Computed values

1. wurtzite-derived BeSiN2, Mo dopant on a Si site (MoSi), 1-in-8 replacement: HSE06 lattice parameter a 5.042 Å, b 5.792 Å, c lattice constant 4.670 Å, average bond length at the dopant site (4 nearest neighbors) 1.958 Å, relative change in mean atomic volume 2.937 %
2. WVS4 in P-3m1, trigonal: r²SCAN+D3(BJ) lattice parameter a 3.168 Å, c lattice constant 24.43 Å
3. Zr5Se4 in I4/m, tetragonal: r2SCAN lattice parameter a 10.46 Å, c lattice constant 3.661 Å, volumetric mass density 6.406 g/cm^3, mean nearest-neighbour (NN) spacing 2.775 Å, Se–neighbour distance averaged over the 6 closest atoms 2.796 Å
4. Ni3ZnSi2 in P6/mmm, hexagonal, Co dopant on a Ni site (CoNi), 1-in-18 replacement: r2SCAN lattice parameter a 4.913 Å, c lattice constant 3.687 Å, average bond length at the dopant site (10 nearest neighbors) 2.388 Å, relative change in mean atomic volume -0.086 %
5. Hf2VPd2Ni2As4 in Pm, monoclinic, Zn dopant on a Pd site (Zn_{Pd}) (10-fold site), 1-in-6 replacement: r2SCAN lattice parameter a 6.385 Å, b 3.845 Å, c lattice constant 7.321 Å, average bond length at the dopant site (10 nearest neighbors) 2.817 Å, relative change in mean atomic volume 0.424 %
6. Ni3Bi2Se2 in C2/m, monoclinic, Al dopant on a Ni site (AlNi) (site 1 of 3), 1-in-12 replacement: r2SCAN lattice parameter a 11.26 Å, b 8.312 Å, c lattice constant 8.129 Å, average bond length at the dopant site (2 nearest neighbors) 2.413 Å, relative change in mean atomic volume 1.769 %
7. In3GaAs3Sb in Pm, Hf substituting for In (next to 2 As and 2 Sb), 1 in 12: r2SCAN lattice parameter a 7.515 Å, b 4.308 Å, c lattice constant 7.548 Å, average bond length at the dopant site (4 nearest neighbors) 2.678 Å, relative change in mean atomic volume 0.450 %
8. rock salt tin selenide in Fm-3m, No. 225, Re-on-Sn substitution, 1 in 16: r2SCAN lattice parameter a 5.976 Å, average bond length at the dopant site (6 nearest neighbors) 2.606 Å, relative change in mean atomic volume -2.299 %
9. FrAg3S2 in P-3m1, trigonal: r2SCAN lattice parameter a 5.932 Å, c lattice constant 6.377 Å
10. beta-HgB4O7, Ga dopant on a Hg site (GaHg), 1-in-4 replacement: r2SCAN lattice parameter a 10.69 Å, b 4.395 Å, c lattice constant 4.198 Å, relative change in mean atomic volume 0.296 %
11. BaPtN in P42/mmc, tetragonal: r2SCAN lattice parameter a 3.855 Å, c lattice constant 8.486 Å
12. HfTe5, freestanding sheet: HSE06 lattice parameter a 3.970 Å, b 14.18 Å, thickness d from the bottommost to the topmost atom 4.017 Å
13. TaNbW4 in P-3m1, trigonal: r2SCAN lattice parameter a 4.527 Å, c lattice constant 5.564 Å, volumetric mass density 16.97 g/cm^3, mean nearest-neighbour (NN) spacing 2.768 Å, shortest interatomic distance 2.762 Å
14. Zn3MoN4 in Pmn21, orthorhombic, C dopant on a N site (CN) (site 2 of 3), 1-in-16 replacement: r2SCAN lattice parameter a 6.474 Å, b 5.664 Å, c lattice constant 5.329 Å, average bond length at the dopant site (4 nearest neighbors) 2.024 Å, relative change in mean atomic volume 0.537 %
15. BaNiO3 in P63mc, hexagonal, Ta dopant on a Ni site (TaNi), 1-in-6 replacement: PBEsol lattice parameter a 5.642 Å, c lattice constant 4.848 Å, average bond length at the dopant site (6 nearest neighbors) 1.992 Å, relative change in mean atomic volume 3.150 %
16. delafossite AgInO2 in R-3m, rhombohedral, Te dopant on an Ag site (TeAg), 14.3% Te doping: r2SCAN lattice parameter a 3.282 Å, c lattice constant 19.18 Å, average bond length at the dopant site (2 nearest neighbors) 2.174 Å, relative change in mean atomic volume 1.066 %
17. RuIr3 in P-6m2, hexagonal, Pd dopant on an Ir site (PdIr) (next to 12 Ir), 1-in-27 replacement: r2SCAN lattice parameter a 2.725 Å, c lattice constant 8.753 Å, average bond length at the dopant site (12 nearest neighbors) 2.748 Å, relative change in mean atomic volume 0.118 %
18. L12 NbRh3, Pd dopant on a Rh site (PdRh), 4.17% Pd doping: r2SCAN lattice parameter a 3.872 Å, average bond length at the dopant site (12 nearest neighbors) 2.752 Å, relative change in mean atomic volume 0.219 %
19. In4ClI3 in Cmmm, orthorhombic: HSE06 lattice parameter a 9.733 Å, b 13.80 Å, c lattice constant 4.893 Å
20. Ca2PtAu in P4/mmm, tetragonal, Pd dopant on an Au site (PdAu), 1-in-8 replacement: r2SCAN lattice parameter a 3.525 Å, c lattice constant 7.085 Å, average bond length at the dopant site (8 nearest neighbors) 3.090 Å, relative change in mean atomic volume -0.506 %
21. hexagonal LiO in P63/mmc, Zr substituting for Li (site 2 of 2), 1 in 16: HSE06 lattice parameter a 3.098 Å, c lattice constant 8.257 Å, average bond length at the dopant site (6 nearest neighbors) 2.071 Å, relative change in mean atomic volume 7.052 %
22. Cr2InSe4 in I41/amd, tetragonal, Cd dopant on an In site (CdIn), 1-in-4 replacement: PBEsol lattice parameter a 7.615 Å, c lattice constant 10.78 Å, average bond length at the dopant site (4 nearest neighbors) 2.620 Å, relative change in mean atomic volume -0.731 %
23. RhPdAgIn in F-43m, cubic: r2SCAN lattice parameter a 6.386 Å, volumetric mass density 11.02 g/cm^3, mean nearest-neighbour (NN) spacing 2.765 Å, shortest interatomic distance 2.765 Å
24. Pb4STeSe2 in P4/mmm, tetragonal: HSE06 lattice parameter a 4.411 Å, c lattice constant 12.37 Å, volumetric mass density 7.912 g/cm^3, mean nearest-neighbour (NN) spacing 3.026 Å, Te–neighbour distance averaged over the 6 closest atoms 3.161 Å, Se–neighbour distance averaged over the 6 closest atoms 3.111 Å
25. Na2H4BO4Cl in P4/nmm, tetragonal, Te dopant on a Cl site (TeCl), 1-in-4 replacement: r2SCAN lattice parameter a 7.359 Å, c lattice constant 4.830 Å, average bond length at the dopant site (4 nearest neighbors) 2.420 Å, relative change in mean atomic volume 4.513 %
26. Nb3Te in Pm-3n, cubic, B dopant on a Te site (BTe), 1-in-8 replacement: r2SCAN lattice parameter a 5.233 Å, average bond length at the dopant site (12 nearest neighbors) 2.829 Å, relative change in mean atomic volume -1.971 %
27. W2N3 in P63/mmc: r²SCAN+rVV10 lattice parameter a 2.889 Å, c lattice constant 15.38 Å [experiment: a = 2.89, c = 15.286 Å]
28. Mn2Fe2Co in I4/mmm, tetragonal, Re dopant on a Mn site (ReMn), 1-in-10 replacement: PBEsol lattice parameter a 2.783 Å, c lattice constant 14.27 Å, average bond length at the dopant site (14 nearest neighbors) 2.619 Å, relative change in mean atomic volume 1.848 %
29. Y2PtSi3 in Fmmm, orthorhombic, La dopant on an Y site (LaY) (next to 4 Pt and 8 Si), 1-in-8 replacement: r2SCAN lattice parameter a 8.114 Å, b 8.334 Å, c lattice constant 14.08 Å, average bond length at the dopant site (12 nearest neighbors) 3.172 Å, relative change in mean atomic volume 1.698 %
30. Mg3Cd4S4Se3 in P1, triclinic, Te dopant on a S site (TeS) (next to 1 Cd and 3 Mg), 1-in-8 replacement: r2SCAN lattice parameter a 4.215 Å, b 9.377 Å, c lattice constant 10.32 Å, average bond length at the dopant site (4 nearest neighbors) 2.751 Å, relative change in mean atomic volume 2.811 %
31. CuZn2P2O8 in P-1: r2SCAN lattice parameter a 4.861 Å, b 5.207 Å, c lattice constant 6.483 Å
32. KIrF6 in R-3m: HSE06 lattice parameter a 7.704 Å, c lattice constant 7.530 Å, volumetric mass density 4.444 g/cm^3, mean nearest-neighbour (NN) spacing 2.008 Å, shortest interatomic distance 1.877 Å